First-principles data

| formula | space group | case | theory | average volume per atom [Å3/atom] | lab value |
|---|---|---|---|---|---|
| TaNb₂C₃ | R32, no. 155 | +3% axial strain in the [0001] direction | GGA-PBEsol | 11.5 | - |
| GeSi₇ | R3, no. 146 | (0001) biaxial strain, ε = +0.8% | GGA-PBEsol | 18.5 | - |
| Ba₂LaTaO₆ | Pmm2, no. 25 | at p = 4 GPa | PET-OMat-S (machine-learned potential) | 17.6 | - |
| SnSi₅C₂Ge₄ | Cm, no. 8 | +0.8% axial strain in the [100] direction | GGA-PBE | 18.8 | - |
| Sn₄SiGe₅ | Imm2, no. 44 | - | GFN1-xTB (tight binding) | 27.2 | - |
| PNb₂VO₁₀ | Pm, no. 6 | - | SevenNet-0 (machine-learned potential) | 14.2 | - |
| In3AlSb4 | Pmmm | - | GGA-PBEsol | 25.9 | - |
| Fe₃Pt₂ | P4/mmm, no. 123 | - | GGA-PBE | 13.6 | - |
| MnTi₂SnO₆ | R3, no. 146 | (0001) biaxial strain, ε = +1% | GGA-PBEsol | 11.5 | - |
| AgYSTe | R3m, no. 160 | - | SevenNet-l3i5 (machine-learned potential) | 25.0 | - |
| Zn₃S₂Se | Cc, no. 9 | -0.8% axial strain in the [100] direction | PET-OMat-S (machine-learned potential) | 21.2 | - |
| TaW₃Mo₃ | Cm, no. 8 | (001) biaxial strain, ε = +0.5% | GGA-PBE | 16.3 | - |
| RuOS | Pmn2₁, no. 31 | (001) biaxial strain, ε = -1.6% | GGA-PBEsol | 11.7 | - |
| IrRh | P4/mmm | - | PET-OMAD-S (machine-learned potential) | 13.8 | - |
| Zr₂CuZnSi₄ | P-4m2, no. 115 | - | PET-OMAD-S (machine-learned potential) | 15.3 | - |
| Nb₄CN₃ | Imm2, no. 44 | +2.4% axial strain in the [010] direction | GGA-PBEsol | 10.9 | - |
| BiSc₆InN₈ | C2/m, no. 12 | - | DFT-LDA | 11.7 | - |
| Cd₄SSeTe₂ | P3m1, no. 156 | - | Stillinger-Weber (force field) | 29.9 | - |
| 2H-SiC | - | (0001) biaxial strain, ε = -1.5% | PET-OMat-S (machine-learned potential) | 10.2 | unstrained SiC (P63mc): volume 10.34 Å³/atom (diffraction) |
| RuNiSn8 | I-4c2 | - | vdW-DF-cx | 23.0 | - |
| MgZnGe₄O₁₀ | Amm2, no. 38 | - | SevenNet-0 (machine-learned potential) | 11.1 | - |
| Mg₃SeTe₂ | P3m1, no. 156 | - | GGA-PBE | 31.8 | - |
| CrTiN₂ | P4/mmm, no. 123 | - | MACE-MPA-0 (machine-learned potential) | 8.8 | - |
| Sb₂Te₃ | R-3m, no. 166 | - | r²SCAN+D3(BJ) | 32.7 | volume 31.97 Å³/atom (302 K, diffraction) |